DFT results

crystal, symmetry, system, theory, remark, result, lab value
NaRbTeBr6, "P312, #149", -, DFT-PBEsol, -, average high-frequency dielectric constant 3.380; direction-averaged n(0) 1.839; Δn (ne − no) -0.090, -
potassium vanadium oxide K3VO8, "I-42m, #121", -, r2SCAN+D3(BJ), -, average high-frequency dielectric constant 2.841; direction-averaged n(0) 1.686, -
Be2Mg2Se3S, Cm, -, AK13, -, average high-frequency dielectric constant 4.281; direction-averaged n(0) 2.069, -
CdAl4O7, C2/c, -, DFT-PBEsol, -, average high-frequency dielectric constant 3.086; direction-averaged n(0) 1.757, -
chalcopyrite silver aluminum telluride, -, "+1.6% [110] uniaxial strain, lateral dimensions fixed", HLE16, -, average high-frequency dielectric constant 6.162; direction-averaged n(0) 2.482, -
PbSnAlLiO6, "R3, #146", -, DFT-PBEsol, -, average high-frequency dielectric constant 5.161; direction-averaged n(0) 2.272, -
cesium gold zinc selenide CsAuZnSe2, "Cmme, #67", shear strain of +3.38% between the [001] and [100] directions, r2SCAN+D4, -, average high-frequency dielectric constant 5.325; direction-averaged n(0) 2.308, -
scandium gold sulfide ScAuS2, "R3m, #160", -, EV93, -, average high-frequency dielectric constant 10.07; direction-averaged n(0) 3.173, -
CaO (calcium oxide), -, -, r2SCAN+D4, -, average high-frequency dielectric constant 3.525; direction-averaged n(0) 1.877; Δn (ne − no) 0.000, "electronic permittivity 3.33 (rocksalt), refractive index 1.84 (lime, average index)"
InAlPSb, Pmc21, -, DFT-PBEsol, doubtful, average high-frequency dielectric constant 12.02; direction-averaged n(0) 3.468, -
cesium thallium indium telluride Cs2TlInTe2, "Pm, #6", -, DFT (r2SCAN), -, average high-frequency dielectric constant 6.274; direction-averaged n(0) 2.505, -
cesium palladium telluride Cs2PdTe2, "Immm, #71", -, DFT (r2SCAN), doubtful, average high-frequency dielectric constant 6.480; direction-averaged n(0) 2.546, -
ScYNaKTe4, "P2/m, #10", -, PBEsol+D3(BJ)-ATM, doubtful, average high-frequency dielectric constant 8.479; direction-averaged n(0) 2.912, -
MgSrNI, "P-3m1, #164", -, DFT-PBEsol, doubtful, average high-frequency dielectric constant 6.524; direction-averaged n(0) 2.554, -
MgPb3SeTe3, "Amm2, #38", -, DFT-PBEsol, doubtful, average high-frequency dielectric constant 20.63; direction-averaged n(0) 4.542, -
InNa2SbI3Br3, "P1, #1", -, DFT (r2SCAN), -, average high-frequency dielectric constant 4.946; direction-averaged n(0) 2.224, -
rubidium calcium magnesium arsenide Rb2CaMgAs2, "P-4m2, #115", cell parameters taken from Rb2CaMgSb2, DFT-PBEsol, doubtful, average high-frequency dielectric constant 7.053; direction-averaged n(0) 2.656, -
Cu4TiTe4, I-42m, at 4 GPa, DFT-PBEsol, doubtful, average high-frequency dielectric constant 14.38; direction-averaged n(0) 3.792, -
Ga6N5As, "P31m, #157", -, DFT-PBEsol, doubtful, average high-frequency dielectric constant 7.578; direction-averaged n(0) 2.753, -
Zn3MgSe3Te, "Amm2, #38", -, DFT-PBEsol, doubtful, average high-frequency dielectric constant 7.099; direction-averaged n(0) 2.664, -
Cs3PS3, "R3m, #160", -, r2SCAN+D3(BJ), -, average high-frequency dielectric constant 3.685; direction-averaged n(0) 1.920; Δn (ne − no) -0.078, -
ZnTe (zinc telluride), "P4_2/mnm, #136", -, DFT-PBEsol, -, average high-frequency dielectric constant 8.351; average lattice thermal conductivity at room temperature 5.398 W m⁻¹ K⁻¹; 300 K lattice thermal conductivity (LTC) transverse to the c axis 4.661 W m⁻¹ K⁻¹; phonon thermal conductivity along the c-axis at room temperature 6.872 W m⁻¹ K⁻¹; directionally averaged lattice thermal conductivity at room temperature without isotope scattering 5.531 W m⁻¹ K⁻¹; direction-averaged n(0) 2.890, "ZnTe (F-43m): thermal conductivity 0.18 W/(cm K) (300 K, lattice part), thermal conductivity 18 W/(m K) (300 K), refractive index 3.1 (single crystal, at 590 nm); ZnTe (zincblende, F-43m): electronic permittivity 7.3"
LiNb3O8 (lithium triniobate), "C2/c, #15", -, DFT-PBEsol, -, average high-frequency dielectric constant 5.724; direction-averaged n(0) 2.393, -
ZnGa2Te4 (zinc gallium telluride), "P-42m, #111", cell parameters taken from ZnAl2Te4, DFT (r2SCAN), doubtful, average high-frequency dielectric constant 9.133; direction-averaged n(0) 3.022, -
Cd3MgS2Se2, "Pm, #6", -, DFT (r2SCAN), -, average high-frequency dielectric constant 5.357; direction-averaged n(0) 2.315, -
sodium lanthanum tantalum sulfide NaLa2TaS6, "R3, #146", -, r2SCAN+D3(BJ)-ATM, -, average high-frequency dielectric constant 6.584; direction-averaged n(0) 2.566; Δn (ne − no) -0.012, -
potassium magnesium antimonide KMg4Sb3, "R-3m, #166", -, DFT-PBEsol, doubtful, average high-frequency dielectric constant 9.178; direction-averaged n(0) 3.029, -
CdS (cadmium sulfide), "P6_3mc, #186", at 1.5 GPa, DFT-PBEsol, doubtful, average high-frequency dielectric constant 6.373; direction-averaged n(0) 2.525, "CdS (phase not stated) at ambient pressure: refractive index 2.5 (average over directions); CdS (wurtzite, P63mc) at ambient pressure: electronic permittivity 5.2 (averaged)"
ZnZrF6 (zinc hexafluorozirconate), "R-3, #148", uniaxial [0001] strain of -1.6%, HLE16, -, average high-frequency dielectric constant 1.927; direction-averaged n(0) 1.388; Δn (ne − no) -0.005, -
sodium silver oxide Na3AgO2, "Ibam, #72", -, r2SCAN+D3(BJ), -, average high-frequency dielectric constant 3.737; direction-averaged n(0) 1.933, -
Ba2In2O5 (barium indate), "Ima2, #46", +1% equibiaxial strain in (001), DFT-PBEsol, doubtful, average high-frequency dielectric constant 4.694; direction-averaged n(0) 2.167, -
potassium aluminum thallium telluride K2AlTlTe4, "I-42m, #121", -, DFT-PBEsol, doubtful, average high-frequency dielectric constant 8.986; direction-averaged n(0) 2.998, -